DFT results

Ti3HfCN3 in R3m, rhombohedral was studied in PET-OMat-S (machine-learned potential), where its volume equals 10 Å³/atom. Within MACE-MPA-0 (machine-learned potential), Cd3HgTe4 in Pm is found to have a volume of 37 Å³/atom. Within PET-OMAD-S (machine-learned potential), HfNbSi2O8 in P2, monoclinic is found to have a volume of 11 Å³/atom. Within rVV10, WMo3Se5Te3 in P3m1, trigonal is found to have a volume of 23 Å³/atom. BiSbSe3 in Cc, monoclinic (-2% (100) biaxial strain) was studied in WC, where its volume equals 26 Å³/atom. Measurements on SiC (P63mc) find a volume of 10.34 Å³/atom (diffraction). 2H-SiC in P63mc, hexagonal (from an initial WZ structure) was studied in SevenNet-l3i5+D3(BJ) (machine-learned potential), where its volume equals 10 Å³/atom. InGaSSe in Pm, monoclinic (-0.75% uniaxial strain parallel to [100]) was studied in PBE+D3(BJ), where its volume equals 25 Å³/atom. Within GFN1-xTB (tight binding), CoNiSi4 in P4/mmm, tetragonal (under 6 GPa) is found to have a volume of 14 Å³/atom. MnFe2CoPd8 in Pmm2 was studied in MACE-MPA-0 (machine-learned potential), where its volume equals 15 Å³/atom. Within PBE, Sc10CrBi5 in I422, tetragonal is found to have a volume of 24 Å³/atom. Within MACE-MPA-0 (machine-learned potential), InVSe4 in P21/c is found to have a volume of 22 Å³/atom. SnC2O6 in C222, orthorhombic (under 2.5 GPa) was studied in r²SCAN, where its volume equals 10 Å³/atom. When PbTiO3 (P4mm) is measured, the volume is 12.66 Å³/atom (90 K, diffraction). Within PBE, tetragonal PbTiO3 in P4mm (remark: doubtful: it relaxed to a cell whose proportions differ from the given one's by over 8%) is found to have a volume of 14 Å³/atom. Within PET-OMAD-S+D3(BJ) (machine-learned potential), Cd3F2Br2Cl2 in Fmmm, orthorhombic (-1% uniaxial strain parallel to [010]) is found to have a volume of 27 Å³/atom. Measurements on ZnTe (F-43m) find a volume of 28.08 Å³/atom (diffraction). Within MACE-MPA-0 (machine-learned potential), ZnTe in P6422, hexagonal is found to have a volume of 27 Å³/atom. In3GaN2As2 in P-4m2, tetragonal (-2% (100) biaxial strain) was studied in PBEsol, where its volume equals 20 Å³/atom.